First-principles data

formula; symmetry; functional; V/N [Å^3/atom]; experiment
HfTaSi2; R-3m; DFT (PBEsol); 17.6; -
B2 PtAl; -; MEAM (force field); 14.0; -
In4GaP2As3; Imm2; PET-OMat-S (machine-learned potential); 27.1; -
LiPd2Cu; Fm-3m; DFT (PBEsol); 12.9; -
MgZnF4; I41md; PET-MAD-S 1.6+D3(BJ) (machine-learned potential); 11.1; -
TaNbN2; Imm2; PET-OMat-S (machine-learned potential); 11.0; -
cuprite Cu2O; -; DFT (PBE); 13.2; volume = 12.96 Å³/atom (diffraction)
TaC; I4/mmm; DFT (PBE); 11.2; TaC (Fm-3m): volume = 11.04 Å³/atom (diffraction)